Calculated properties

SOGGA11 gives neutral lead on the tin site (Pb_Sn) (next to 3 Se) in SnPbSSe (Pm) (32-atom supercell) a computed largest gap near EF of 0.553 eV and a computed E_gap (HOMO-LUMO) of 0.553 eV.
DFT-PBEsol gives a sulfur dopant on a selenium site (S_Se) (site 2 of 4) in a sheet of Mo2WSe4Te2 (1 out of 12) a computed largest gap near EF of 1.445 eV and a computed E_gap (HOMO-LUMO) of 1.445 eV.
DD-RSH-CAM predicts that the neutral selenium vacancy (V_Se) (site 1 of 2) in SnPb4Se2Te3 (Imm2) (30-atom supercell) has a computed largest gap near EF of 0.412 eV and a computed E_gap (HOMO-LUMO) of 0.412 eV.
GW (G0W0 from r2SCAN) predicts that an arsenic dopant on a nitrogen site (As_N) in Sr3NBi (Pm-3m) (1 out of 7) has a computed largest gap near EF of 0.517 eV and a computed E_gap (HOMO-LUMO) of 0.517 eV. In experiments on undoped Sr3NBi (Pm-3m), the band gap is 0.89 eV (powder, diffuse reflectance).
B3LYP predicts that an arsenic dopant on a phosphorus site (As_P) in Ag2HPS4 (P1) (1 out of 4) has a computed largest gap near EF of 2.736 eV and a computed E_gap (HOMO-LUMO) of 2.736 eV.
hybrid DFT (HSE06) gives neutral silver on the rhodium site (Ag_Rh) in silver rhodium fluoride (AgRhF4) (P21/c) (24-atom supercell) a computed largest gap near EF of 1.513 eV, a computed E_gap (HOMO-LUMO) of 0.000 eV, a net spin magnetization integrated over the cell of 2 μ_B and a max. atomic spin moment ms of 0.564 μ_B.
hybrid DFT (HSE06) predicts that the neutral oxygen vacancy (V_O) in potassium dithiomolybdate (C2/c) (28-atom supercell) has a computed largest gap near EF of 1.502 eV and a computed E_gap (HOMO-LUMO) of 1.502 eV.
B3LYP gives an iodine dopant on a selenium site (I_Se) (4-fold site) in cesium cerium cadmium selenide (CsCeCdSe3) (Cmcm) (1 out of 18) (remark: doubtful) a computed largest gap near EF of 2.720 eV. Experiment gives undoped CsCeCdSe3 (orthorhombic, Cmcm) a band gap of 2.4 eV.
LMBJ gives Rb substituting for K in K2SrCd2O4 (C2/m) (1 in 6) a computed largest gap near EF of 3.145 eV and a computed E_gap (HOMO-LUMO) of 3.145 eV.
LMBJ predicts that a rhodium dopant on a silicon site (Rh_Si) in chalcopyrite zinc silicon phosphide (dopant: Rh, 25%) has a computed largest gap near EF of 0.449 eV and a computed E_gap (HOMO-LUMO) of 0.000 eV. When undoped ZnSiP2 (I-42d) is measured, the band gap is 2.07 eV (experimental pseudodirect gap quoted from Landolt-Börnstein).
hybrid DFT (HSE06) predicts that the neutral phosphorus vacancy (V_P) (next to 3 Al and 1 In) in indium aluminum phosphide (InAl5P6) (C222) (24-atom supercell) (remark: doubtful: the moment doesn't fit the electron count, so bands are partly filled on this k-mesh) has a computed largest gap near EF of 1.222 eV, a computed E_gap (HOMO-LUMO) of 0.000 eV, a net spin magnetization integrated over the cell of 0.751 μ_B and a max. atomic spin moment ms of 0.055 μ_B.
PBE0 gives lithium scandium iridium antimonide (LiScIrSb) (F-43m) a computed largest gap near EF of 2.192 eV and a computed E_gap (HOMO-LUMO) of 2.192 eV.
hybrid DFT (HSE06) predicts that the neutral silver vacancy (V_Ag) in silver gold sulfide (AgAuS2) (P21/c) (32-atom supercell) has a computed largest gap near EF of 0.783 eV and a computed E_gap (HOMO-LUMO) of 0.000 eV.
DFT-PBEsol predicts that a nanosheet of In2S2Se has a computed largest gap near EF of 0.664 eV and a computed E_gap (HOMO-LUMO) of 0.664 eV.
r2SCANh gives a cadmium dopant on a scandium site (Cd_Sc) in strontium scandate (Fd-3m) (1 out of 8) a computed largest gap near EF of 4.034 eV, a net spin magnetization integrated over the cell of 1 μ_B and a max. atomic spin moment ms of 0.169 μ_B.
hybrid DFT (HSE06) gives the neutral gallium vacancy (V_Ga) (site 3 of 5) in Al3Ga5P5As3 (P1) (32-atom supercell) a computed largest gap near EF of 0.250 eV and a computed E_gap (HOMO-LUMO) of 0.000 eV.